DFT results

crystal; space group; system; theory; result; experimental value
triclinic AgMg8Cd7Te16(3-10); P1, triclinic; -; r2SCAN; γ_surf 0.29 J m-2; -
trigonal Zr9Be8PbSi8Bi; P-3m1, trigonal; -; r2SCAN; formation energy -0.71 eV per atom; -
hexagonal boron nitride (BN); P63/mmc, hexagonal; -; r²SCAN+rVV10; average volume per atom 9.5 A^3/atom; volume 9.04 Å³/atom (diffraction)
tetragonal K2LaSb3O10; I41/amd, tetragonal; -; r2SCAN; magnetic moment per atom 0.00 μ_B/atom; -
tetragonal Cd3WN4; I-42m, tetragonal; -; r2SCAN; average volume per atom 15.2 A^3/atom; -
Li2HfN2; P-3m1; -; r²SCAN+D4; formation energy -1.40 eV per atom; -
monoclinic B7C2N7; Cm, monoclinic; -; HSE06; calculated direct band gap 2.69 eV; -
TiIrGe; Pnma; (210) surface; r2SCAN; E_vac − EF 4.57 eV; -